Simulation summary

Crystal & Symmetry & System & Functional & Result & measured \\
\hline
InP (indium phosphide) & P6$_{3}$/mmc, #194 & - & MS2 & V/N 20.7 A^3/atom & InP (F-43m): volume = 25.41 Å³/atom (diffraction) \\
cristobalite-type aluminum phosphate & I$\bar{4}$, #82 & - & LDA & modulus of rigidity (Hill average) 19.69 GPa; E$_{Hill}$ 43.24 GPa; c$_{11}$ 61.85 GPa; c$_{12}$ -28.01 GPa; c$_{13}$ 11.92 GPa & AlPO4 (berlinite, P3121): shear modulus = 33 GPa (298 K, isotropic average, constant electric field) \\
VTaO$_{4}$ & P$\bar{4}$m2, #115 & lattice fixed to that of ScTaO$_{4}$ & PBE & mean distance to the closest neighbouring atom 2.003 angstrom; average nearest-neighbor distance at the 4-coordinate V site 2.029 angstrom & - \\
TaTiN$_{2}$ & P$\bar{6}$m2, #187 & - & PBE & V/N 10.4 A^3/atom & - \\
In5AlN6 & R3 & -1.2% biaxial strain in the (0001) plane & PBE & cell length a 5.992 angstrom; lattice parameter c 17.11 angstrom; mass per unit volume 6.413 g/cm3; mean distance to the closest neighbouring atom 2.051 angstrom; d$_{min}$(N–first shell) 1.925 angstrom; first-shell N bond distance (max.) 2.170 angstrom & - \\
GeTa$_{2}$C$_{2}$Sn & P3m1, #156 & (0001) in-plane biaxial strain of -0.5% & r²SCAN & N(E) within ~0.2 eV of E$_{F}$ 0.461 states/eV per atom & - \\
MoSTe & R3m, #160 & (0001) in-plane biaxial strain of +3% & PBE+D3(BJ) & cell length a 3.422 angstrom; lattice parameter c 18.72 angstrom; mass per unit volume 6.708 g/cm3; mean distance to the closest neighbouring atom 2.536 angstrom; d$_{min}$(Mo–first shell) 2.444 angstrom; first-shell Mo bond distance (max.) 2.721 angstrom & - \\
NaLiTaNbO6 & R3 & - & vdW-DF-cx & conduction-band effective mass 1.06 m0 & - \\
TaMoSTe$_{3}$ & P3m1, #156 & -1.2% uniaxial deformation along [1$\bar{1}$00] & optB88-vdW & V/N 25.4 A^3/atom & - \\
PbSiAs2 & R3m & - & r2SCAN+D3(BJ) & theoretical lowest direct band-gap energy E$_{dir}$ 0.472 eV & - \\
InBPSb & P3m1, #156 & - & PET-MAD-S 1.6 (machine-learned potential) & lowest q = 0 optical phonon frequency ν$_{opt}$ (minus sign if imaginary) 67.57 cm-1 & - \\
InGa$_{3}$P$_{4}$ & Pm, #6 & - & PBE0@PBE & theoretical lowest direct band-gap energy E$_{dir}$ 2.353 eV & - \\